{"compound": "orthorhombic Ti3CoPd2Ge3", "space_group": "Amm2", "method": "DFT (PBE)", "formation energy [eV/atom]": -0.64}
{"compound": "monoclinic YGaInN3", "space_group": "Cm", "method": "r2SCAN+rVV10", "computed smallest direct gap [eV]": 2.187}
{"compound": "tetragonal K2TaNbO6", "space_group": "P4/mmm", "system": "external pressure of 2 GPa", "method": "rev-vdW-DF2", "volume [Å³/atom]": 12.7}
{"compound": "tetragonal Ta2CuAl5", "space_group": "P4/mmm", "method": "DFT (r2SCAN)", "remark": "doubtful: it includes the strain energy of another functional's geometry", "formation energy [eV/atom]": -0.23}
{"compound": "orthorhombic Cr2SnO6", "space_group": "Aea2", "method": "PBE+U", "formation energy [eV/atom]": -1.88}
{"compound": "InGaAlSb3", "space_group": "P3m1", "method": "DFT (PBE)", "lowest optical phonon at the zone centre (negative if imaginary) [cm⁻¹]": 35.24}
{"compound": "trigonal TaSbI", "space_group": "P3m1", "method": "DFT (LDA)", "computed band gap [eV]": 0.00}
{"compound": "Yb2Ti2O7", "space_group": "Fd-3m", "system": "+1.5% biaxial strain in the (001) plane", "experiment": "unstrained Yb2Ti2O7 (Fd-3m): volume = 11.68 Å³/atom (diffraction)", "method": "DFT (PBEsol)", "volume [Å³/atom]": 11.4}